Simulation summary

1. orthorhombic perovskite NdVO3: r2SCAN+U+rVV10 atomic volume 11.8 Å³/atom; vs lab value: NdVO3 (Pm-3m): volume 11.77 Å³/atom (diffraction)
2. orthorhombic Hf3ZnN (space group Cmcm): r2SCAN atomic volume 16.2 Å³/atom